Simulation summary

WC run on orthorhombic AgBiK2 (Cmcm), uniaxially strained by +1.5% along [100] finished: calculated lowest direct bandgap = 0.921 eV
GW (G₀W₀@PBE) run on trigonal BrIPb (P3m1), (0001) in-plane biaxial strain of +1.6% finished: calculated lowest direct bandgap = 3.378 eV
RPBE run on cubic N4Zr3 (I-43d) finished: calculated lowest direct bandgap = 1.696 eV; vs experiment: N4Zr3 (cubic Th3P4 type, I-43d): band gap = 1.6 eV (direct; spectroscopy combined with theory, soft X-ray spectroscopy)
GW (G₀W₀@PBE) run on t-O2Zr, (110) in-plane biaxial strain of -1.2% finished: calculated lowest direct bandgap = 5.511 eV; vs experiment: O2Zr (tetragonal, P42/nmc): smallest direct gap = 5.87 eV (film, nanostructure, 5 nm layers in Al2O3 nanolaminate, Al2O3 absorption subtracted, optical transmission and reflection)
PBEsol run on BiBrS, free-standing 2D crystal, -1.5% in-plane biaxial strain finished: calculated lowest direct bandgap = 1.894 eV
GW (G₀W₀@PBE) run on rock-salt BrCs (Fm-3m) finished: calculated lowest direct bandgap = 6.980 eV; vs experiment: BrCs (Pm-3m): band gap = 7.18 eV
HSE06@PBE run on MoSeTe, free-standing 2D crystal, uniaxial ΔL/L_0 = -1.2% along the in-plane direction orthogonal to a shortest lattice vector finished: calculated lowest direct bandgap = 1.646 eV
PBEsol run on S3SeSn2, free-standing 2D crystal, +1.5% uniaxial strain along the shortest lattice vector finished: calculated lowest direct bandgap = 0.962 eV
GW (G₀W₀@PBEsol) run on rock-salt ClNa, uniaxially strained by +1% along [001] finished: calculated lowest direct bandgap = 7.964 eV; vs experiment: unstrained ClNa (ClNa type, Fm-3m): band gap = 8.5 eV
LDA run on ScYAl2O6 (P-3m1), -2% biaxial strain in the (0001) plane finished: calculated lowest direct bandgap = 4.139 eV
HSE06 run on tetragonal Mg2SSe (P-4m2), (001) in-plane biaxial strain of +1% finished: calculated lowest direct bandgap = 3.844 eV
r2SCAN+D3(BJ) run on rhombohedral Al3GaIn4Se12 (R3) finished: calculated lowest direct bandgap = 0.582 eV
r2SCAN+rVV10 run on monoclinic BiSb3SeTe5 (Cm), (001) in-plane biaxial strain of -3% finished: calculated lowest direct bandgap = 0.438 eV
LDA run on elpasolite Cs2KInF6 (Fm-3m), +3% shear strain between [110] and [001] finished: calculated lowest direct bandgap = 5.821 eV
PBEsol run on trigonal MoSSe (P3m1) finished: calculated lowest direct bandgap = 0.861 eV
HSE06 run on tetragonal O6Sn2TiZr (P4/mmm), at 12 gigapascals finished: calculated lowest direct bandgap = 2.078 eV
HSEsol run on tetragonal Al5As4Sb (I-4m2), (001) in-plane biaxial strain of +0.5% finished: calculated lowest direct bandgap = 1.839 eV
PW91 run on La3ReO8 (Cmcm), -0.5% uniaxial strain along [100] finished: calculated lowest direct bandgap = 1.904 eV
PBE0+D3(BJ)-ATM run on tetragonal O2Sn (I41/amd), lattice parameters set to TiO2 values finished: calculated lowest direct bandgap = 6.873 eV; vs experiment: unstrained O2Sn (rutile, P42/mnm): band gap = 3.7 eV (0 K)
PBE0@PBE run on trigonal AlLuO3 (P3m1) finished: calculated lowest direct bandgap = 5.810 eV
HSE06@PBE run on InGaSe2 (P-6m2), +0.8% biaxial strain in the (0001) plane finished: calculated lowest direct bandgap = 1.090 eV
PBE0 run on tetragonal AsMgNa (P4/nmm) finished: calculated lowest direct bandgap = 2.438 eV
PBE0@PBE run on hexagonal AlBBaF2O3 (P-62c), -1.5% biaxial strain in (0001), no Poisson relaxation finished: calculated lowest direct bandgap = 9.382 eV; vs experiment: unstrained AlBBaF2O3 (P-62c): optical gap = 7.52 eV (UV absorption edge)
PBE0 run on monoclinic MoSi4W (P2) (remark: doubtful: the step to a band edge, which was taken from another method's bands, may not hold here) finished: calculated lowest direct bandgap = 1.732 eV